DFT results

Within PBEsol, ordered Ru2As0.5P0.5 (P4mm) is found to have a volume per atom of 13.9 Å³ per atom.
Within PBEsol, CrAgSe2 (R3m) (spins antiparallel between neighbouring (0001) planes) is found to have a volume per atom of 20.2 Å³ per atom. When CrAgSe2 (R3m) is measured, the volume is 20.66 Å³/atom (4 K, diffraction).
Within MACE-MPA-0 (machine-learned potential), ScTaO4 (Pnc2) (+1.6% uniaxial strain along [001]) is found to have a volume per atom of 12.0 Å³ per atom.
ZnPb3S2Se2 (I4/mmm) was studied in PET-OMAD-S (machine-learned potential), where its volume per atom equals 24.9 Å³ per atom.
fluorite-type NiSi2 (-0.75% axial strain in the [110] direction) was studied in PBE, where its volume per atom equals 13.4 Å³ per atom. Experimentally, unstrained NiSi2 (Fm-3m) has a volume of 13.17 Å³/atom (diffraction).
Within SevenNet-l3i5 (machine-learned potential), NiCoO2 (R-3m) (under biaxial strain of -2.4% in the (0001) plane) (remark: doubtful: it relaxed to a cell whose proportions differ from the given one's by over 8%) is found to have a volume per atom of 9.6 Å³ per atom.
ordered Sc0.625Al0.375N (R-3m) (at a pressure of 4 GPa) was studied in PBEsol, where its volume per atom equals 9.9 Å³ per atom.
ordered In0.2Al0.8P (R3m) (-0.5% axial strain in the [0001] direction) was studied in GFN1-xTB (tight binding), where its volume per atom equals 22.4 Å³ per atom.
CoMnSc12Te4 (P-62m) (at a pressure of 2 GPa) was studied in SevenNet-l3i5 (machine-learned potential), where its volume per atom equals 21.4 Å³ per atom.
NiPdGe2 (Pmn2_1) (under biaxial strain of +2.4% in the (001) plane) was studied in SevenNet-0 (machine-learned potential), where its volume per atom equals 15.2 Å³ per atom.
Ni2PdRuGe4 (Pm) was studied in PBE, where its volume per atom equals 15.0 Å³ per atom.
Within PBE, B1 ZrN is found to have a volume per atom of 12.1 Å³ per atom. Experiment gives it a volume of 11.99 Å³/atom (diffraction).
CuCo (P-6m2) was studied in PBEsol, where its volume per atom equals 10.9 Å³ per atom.
Within PBEsol+D3(BJ), Li6O2ClBr (P4/mmm) (+1.2% axial strain in the [001] direction) is found to have a volume per atom of 11.5 Å³ per atom.
ordered ZnS0.75Se0.25 (P3m1) (-2% axial strain in the [11-20] direction) was studied in PET-OMat-S (machine-learned potential), where its volume per atom equals 20.8 Å³ per atom.
Within PET-MAD-S 1.6+D3(BJ) (machine-learned potential), gamma-InSe (+1% axial strain in the [11-20] direction) is found to have a volume per atom of 29.4 Å³ per atom.
Within rev-vdW-DF2, MoSeTe (P-6m2) is found to have a volume per atom of 22.8 Å³ per atom.
Within PBEsol, Al2AgTi (P4/mmm) is found to have a volume per atom of 15.7 Å³ per atom.
GdLiO2 (I4_1/amd) was studied in SevenNet-0+D3(BJ) (machine-learned potential) (remark: doubtful: it relaxed to a cell whose proportions differ from the given one's by over 8%), where its volume per atom equals 12.9 Å³ per atom.
ordered W0.5Mo0.5Si2 (P2) was studied in PBEsol, where its volume per atom equals 13.3 Å³ per atom.
In4Au (C2/m) (under biaxial strain of -1% in the (100) plane) was studied in PBEsol, where its volume per atom equals 23.6 Å³ per atom.
ordered Si0.5Ge2.5N4 (Pm) was studied in PBE, where its volume per atom equals 12.3 Å³ per atom.
TiCuCd2 (P4/mmm) (at a pressure of 16 GPa) was studied in PET-OMat-S (machine-learned potential), where its volume per atom equals 15.8 Å³ per atom.
Within MACE-MPA-0 (machine-learned potential), NbTa2N3 (Cm) (under biaxial strain of -0.8% in the (001) plane) is found to have a volume per atom of 10.8 Å³ per atom.